First-principles data

| Compound | Space group | Case | lab value | Theory | Computed band gap [eV] |
|---|---|---|---|---|---|
| (112̄0)-oriented AlAsInSb surface | P3m1 | film thickness 8.6 Å | - | DFT (PBEsol) | 1.17 |
| (1 1 0)-oriented CoGeMgRu surface | F4̄3m | film thickness 6.3 Å | - | PBEsol+SOC | 0.00 |
| GaTaO4 | C2/m | (001) surface, 6.4 Å film | bulk GaTaO4 (P2/c): band gap 4.61 eV (powder, diffuse reflectance) | DFT (r2SCAN) | 4.51 |
| Sr2Ca2SbBiO | I4mm | (100) surface, 4.8 Å film | - | hybrid DFT (HSE06) | 0.96 |